Calculated properties

Ba2S3 (I41md) by PBEsol (remark: without LO-TO splitting) => highest-frequency Γ mode without LO–TO splitting 478 1/cm
rock-salt NbC (Fm-3m) by PBEsol => V/N 11.0 A^3/atom; vs measured: volume 11.16 Å³/atom (diffraction)